DFT results

We ran HSE06 on CuMg$_3$Pd$_2$ [P4/mmm] (remark: without LO-TO splitting) and found that its top optical phonon is 283 cm⁻¹.
We ran PET-OMAD-S (machine-learned potential) on antifluorite Li2S [Fm-3m] and found that its volume is 15.0 Å³ per atom. In experiments on it, the volume is 15.62 Å³/atom (diffraction).
When InN$_2$Ti$_4$Zn [P$\bar{6}$m2] ([1$\bar{1}$00] axis strained by -3%, remaining dimensions unchanged) is calculated with r2SCAN, the mean distance to the nearest neighbour is 2.250 Å, the shortest distance from N to its first shell of neighbours is 2.045 Å and the longest distance from N to its first shell of neighbours is 2.080 Å.
We ran vdW-DF-cx on NaN3 [C2/m] and found that its volume is 14.7 Å³ per atom.
We ran r²SCAN+D3(BJ) on laitakarite (Bi$_4$Se$_3$) [R$\bar{3}$m] (under uniaxial strain of -3% in the [1$\bar{1}$00] direction) and found that its lowest optical phonon at the zone centre (negative if imaginary) is 22.44 cm⁻¹.
When Pt5IrSi3 [Amm2] is calculated with PBEsol, the density of states within about 0.2 eV of the Fermi level is 0.433 states/eV per atom, the shear modulus (Hill average) is 31.57 GPa, the Young's modulus (Hill average) is 90.52 GPa, the Poisson's ratio (Hill average) is 0.433, the longitudinal speed of sound in a polycrystal is 4.081 km/s and the transverse speed of sound in a polycrystal is 1.399 km/s.
We ran LDA on HgPb$_3$S$_4$ [P$\bar{4}$3m] and found that its volume is 32.0 Å³ per atom.
We ran rVV10 on Pb$_2$S$_5$SeZr [P3m1] and found that its bulk modulus is 35 GPa.
We ran mBEEF on Mg2Cd3HgS6 [P3m1] (remark: doubtful: it includes the strain energy of another functional's geometry) and found that its energy of formation is -0.94 eV per atom.
When sodium bismuth sulfide [I4$_1$/amd] is calculated with r2SCAN (remark: doubtful), the static permittivity is 39.8.
When Ge$_3$Si$_3$Sn$_2$ [Pm] (under uniaxial strain of +2% in the [001] direction) is calculated with GFN1-xTB (tight binding), the volume is 25.3 Å³ per atom.
When BaCa$_3$Ge$_8$ [R32] ([0001] axis strained by -4.5%, remaining dimensions unchanged) is calculated with r2SCAN, the energy relative to the unstrained cell is 17.38 meV/atom and the uniaxial stress, positive in tension is -5.211 GPa.